Calculated properties

1. MgAl₂CGe [P3m1]: GGA-PBE volume per atom 15.8 Å3/atom
2. Ag7In5 [Imm2], +2.4% uniaxial strain along [100]: GGA-PBEsol electronic density of states near the Fermi level (within about 0.4 eV) 0.265 states/eV per atom, uniaxial stress (tension positive) 1.551 GPa
3. 2H-WSe₂ [P6₃/mmc], ε_biax = -3.6% in the (0001) plane: PET-OMat-S+D3(BJ) (machine-learned potential) volume per atom 19.0 Å3/atom; vs measured: unstrained WSe2 (P63/mmc): volume = 20.26 Å³/atom (diffraction)
4. K2LaScTe4 [C2/m]: MACE-MPA-0+D3(BJ) (machine-learned potential) compression modulus 28 GPa
5. Mn2CoFe [P4/mmm]: SevenNet-l3i5 (machine-learned potential) (remark: doubtful: it relaxed to a cell whose proportions differ from the given one's by over 8%; without LO-TO splitting) highest phonon wavenumber at q = 0 (without LO–TO splitting) 275 cm⁻¹
6. ZrN [P6₃/mmc]: GGA-PBE volume per atom 12.1 Å3/atom; vs measured: ZrN (Fm-3m): volume = 11.99 Å³/atom (diffraction)
7. WTi₂VS₈ [Cmm2], ε_biax = +1.2% in the (001) plane: LDA electronic density of states near the Fermi level (within about 0.4 eV) 0.620 states/eV per atom, strain-induced change in total energy 3.558 meV/atom, ⟨σ∥⟩ (tension positive) 2.588 GPa
8. Si2P2O [Cmc21], -2% biaxial strain in the (001) plane: GGA-PBE harmonic average of the effective mass of holes over crystal directions 0.707 mₑ, strain-induced change in total energy 6.264 meV/atom, ⟨σ∥⟩ (tension positive) -2.675 GPa
9. Zr₄TaC₅ [I4/mmm], ε = +1.6% along [100], all other strain components zero: GGA-PBE electronic density of states near the Fermi level (within about 0.2 eV) 0.201 states/eV per atom
10. ordered Nb₀.₅Ta₀.₅Si₂ [F222]: SCAN (remark: doubtful: it includes the strain energy of another functional's geometry) heat of formation -0.43 eV/atom
11. Sr₂TiPbO₆ [Fm3̄m]: LAK volume per atom 13.8 Å3/atom
12. Hf₂CN [R3̄m], ε_biax = +1% in the (0001) plane: GGA-PBEsol electronic density of states near the Fermi level (within about 0.2 eV) 0.221 states/eV per atom, mean magnitude of the group velocity on the Fermi surface 9.033 10⁵ m/s, ⟨σ∥⟩ (tension positive) 5.557 GPa
13. FeAsCl [Pmn2₁], pressurized to 5 GPa: GGA-PBEsol unit-cell parameter a 3.346 angstrom, b 5.648 angstrom, c 4.753 angstrom, density 6.144 g/cm^3, nearest-neighbor distance averaged over all atoms 2.227 angstrom, shortest Cl–X distance (X in the first shell) 2.236 angstrom
14. ordered InGa₀.₅Al₀.₅O₃ [Cm], strained +3.38% in shear between [100] and [010]: optB88-vdW (remark: doubtful: the differences between the cells may be largely numerical noise or rounding) harmonic average of the effective mass of holes over crystal directions 6.088 mₑ
15. LiAuO₂ [C2/c]: SevenNet-l3i5 (machine-learned potential) heat of formation -0.83 eV/atom
16. SnTe [Cmcm], ε_[100] = -1%, uniaxial: rev-vdW-DF2 (remark: doubtful) electronic density of states near the Fermi level (within about 0.2 eV) 0.030 states/eV per atom
17. MnZn₃ [P4/mmm], ε_biax = -0.8% in the (001) plane: SevenNet-0 (machine-learned potential) volume per atom 13.7 Å3/atom; vs measured: unstrained MnZn3 (Pm-3m): volume = 14.38 Å³/atom (diffraction)
18. 4H-Si: r²SCAN volume per atom 20.1 Å3/atom; vs measured: Si (Fd-3m): volume = 20.02 Å³/atom (298 K, diffraction)
19. SiSn [Cm]: LDA volume per atom 26.3 Å3/atom
20. ordered TaW₀.₅Mo₁.₅C₃ [Cm], ε_[001] = +1.5%, uniaxial: GGA-PBE unit-cell parameter a 9.896 angstrom, b 4.383 angstrom, c 6.312 angstrom, density 11.60 g/cm^3, nearest-neighbor distance averaged over all atoms 2.150 angstrom, shortest Mo–X distance (X in the first shell) 2.081 angstrom
21. antifluorite Mg₂Pb: GGA-PBEsol longitudinal wave velocity of the polycrystalline aggregate 3.595 km s⁻¹, transverse sound velocity vt of the polycrystalline aggregate 2.059 km s⁻¹, elastic-constant Debye temperature TD 228.2 K; vs measured: Debye temperature = 275 K (from elastic constants, from measured elastic constants)
22. ordered Ga₀.₇₅Al₀.₂₅Sb₀.₅As₀.₅ [Pmm2], ε_biax = +1% in the (100) plane: GGA-PBEsol strain-induced change in total energy 1.904 meV/atom, ⟨σ∥⟩ (tension positive) 1.241 GPa
23. Gd₂Ni₁₂As₄P₃ [P6̄]: PBE+U max. atomic spin moment ms 6.910 μ_B
24. Ti₂InN MAX phase, ε_[0001] = -1.5%, uniaxial: LDA average Poisson strain 0.714 %
25. InAl₂As₃ [P3m1], ε_[0001] = +1.6%, uniaxial: GW (G0W0@PBE) calculated direct gap Eg,dir 1.182 eV
26. Y₃InN₄ [R3̄m], ε_[0001] = -1.6%, uniaxial: r2SCAN0 calculated band gap Eg 2.86 eV
27. ZrSi [Cmcm]: LDA heat of formation -0.54 eV/atom; vs measured: ZrSi (phase not stated): formation enthalpy = -35.4 kcal/mol, or -0.768 eV/atom (298 K)
28. cubic perovskite SrZrO₃, ε_biax = +2% in the (111) plane: WC average electron effective mass 0.47 mₑ
29. YScInN3 [P3m1]: HSE calculated band gap Eg 1.99 eV
30. AgInAu₂Sn [P3m1], ε_biax = +1.2% in the (101̄0) plane: GGA-PBE c 6.194 angstrom, density 10.75 g/cm^3, nearest-neighbor distance averaged over all atoms 2.822 angstrom, shortest Sn–X distance (X in the first shell) 2.836 angstrom, longest Sn–X distance (X = first-shell neighbor) 3.628 angstrom, strain perpendicular to the (101̄0) plane -1.764 %
31. ordered Ge₁.₅Si₁.₅N₄ [Cc], ε_biax = -0.75% in the (001) plane: r²SCAN (remark: doubtful) harmonic average of the effective mass of holes over crystal directions 1.558 mₑ
32. half-Heusler TiNiSi: GGA-PBE elastic stiffness coefficient c44 102.3 GPa, ν_VRH 0.253, longitudinal wave velocity of the polycrystalline aggregate 7.364 km s⁻¹, transverse sound velocity vt of the polycrystalline aggregate 4.233 km s⁻¹, elastic-constant Debye temperature TD 574.7 K